Calculated properties

| Formula | Space group | System | Theory | Remark | Result | observed |
|---|---|---|---|---|---|---|
| Ta7Ni | I4/mmm, No. 139 | - | MS-PBEl | - | volume 16.9 Å³/atom | - |
| Ge4Zn2O4Br3Cl | P1 | at 2 GPa | hybrid DFT (HSE06) | - | theoretical smallest direct gap 3.227 eV | - |
| SiSe2 | P2_1/c, No. 14 | on the lattice of SiS2 | DFT (r2SCAN) | - | mean distance to the nearest neighbour 2.260 Å; mean distance from the Se site to its 2 nearest neighbours 2.262 Å | - |
| Cs3MoO3Cl3 | R3 | - | hybrid DFT (HSE06) | doubtful | hole mass (harmonic mean over directions) 3.291 m_e | - |
| SrAg2Sn2 | P4/nmm, No. 129 | - | PET-MAD-S 1.6 (machine-learned potential) | - | energy of formation -0.36 eV/atom | - |
| CaOF | C2/m, No. 12 | - | optPBE-vdW | - | shear modulus (Hill average) 40.65 GPa; Young's modulus (Hill average) 105.3 GPa; Poisson's ratio (Hill average) 0.296; longitudinal speed of sound in a polycrystal 6.760 km/s; transverse speed of sound in a polycrystal 3.640 km/s | - |
| Ga6As5Sb | P3m1, No. 156 | - | DFT (r2SCAN) | - | energy of formation -0.40 eV/atom | - |
| RaMgBiH | P3m1 | - | DFT (r2SCAN) | - | density 6.713 g/cm³; mean distance to the nearest neighbour 2.382 Å; lattice constant a 4.879 Å; lattice constant c 5.523 Å; mean distance from the Bi site to its 3 nearest neighbours 2.878 Å | - |
| Ag2Al | Pmmn, No. 59 | -1.5% biaxial strain in the (001) plane | PET-OMat-S (machine-learned potential) | - | energy relative to the unstrained cell 2.556 meV/atom; mean in-plane stress, positive in tension -1.575 GPa | - |
| ordered Nb3Al0.5Ga0.5 | Pm-3, No. 200 | - | mBEEF | - | density of states within about 0.2 eV of the Fermi level 1.284 states/eV per atom | - |
| quaternary Heusler CrFeCoGe | F-43m, No. 216 | +1.6% biaxial strain in the (001) plane, other dimensions held | SCAN+rVV10 | doubtful: the cells may be in different spin or electronic states, so their differences needn't come from the stated change | net moment 0.64 μB/atom | unstrained CrFeCoGe (F-43m): saturation moment per atom 0.75 μB (polycrystal, 5 K, M(H) in a PPMS) |
| La3Pb4 | Immm | - | DFT (PBEsol) | - | theoretical band gap 0.00 eV | - |